- InAlN2 [P3m1], +0.5% biaxial strain in the (0001) plane: PBE a-axis length 3.353 Å, cell parameter along the c axis 5.484 Å, volumetric mass density 5.281 g/cm3, ⟨dNN⟩ 1.971 Å, shortest N–neighbor distance in the first coordination shell 1.877 Å, largest N–ligand distance in the first coordination shell 2.204 Å
- Mg5Zn2O7 [C2/m], +3% uniaxial strain along [010]: PBEsol V/N 10 Å3/atom
- SrPbTi2O6 [P4/mmm], -2.4% biaxial strain in the (001) plane: r²SCAN strain-induced change in total energy 17.32 meV/atom, avg. in-plane stress (+ = tension) -10.07 GPa
- SiC (silicon carbide) [No. 186]: PBEsol+D3(BJ) V/N 10 Å3/atom; vs experiment: SiC (R3m): volume = 10.33 Å³/atom (diffraction)
- MoSiC2 [P3m1]: PBEsol a-axis length 3.100 Å, cell parameter along the c axis 10.98 Å, volumetric mass density 5.382 g/cm3, ⟨dNN⟩ 1.927 Å
- Ga4InAlP4As2 [No. 8]: PBE+D4 directional harmonic mean hole mass ⟨1/mh*⟩⁻¹ 0.201 mₑ
- TlSbS3 [No. 62]: r²SCAN V/N 25 Å3/atom
- Mn2SSe [No. 166], +3.6% biaxial strain in the (11-20) plane: PBEsol (remark: not the ground state) magnetization M 2.2 μB/atom
- CuPt-ordered GaInSb2, +2% biaxial strain in the (11-20) plane: PBEsol V/N 32 Å3/atom
- HfRuN2 [P-6m2]: PET-MAD-S 1.6 (machine-learned potential) V/N 11 Å3/atom
- NbZrO4 [No. 115]: SevenNet-0 (machine-learned potential) (remark: without LO-TO splitting) highest Γ-point phonon frequency 535 1/cm
- WTe2 (tungsten ditelluride), two-dimensional crystal, -1.5% biaxial strain in its plane: HSE06@PBE (remark: doubtful: the step to a band edge, which was taken from another method's bands, may not hold here) calculated bandgap 1.7 eV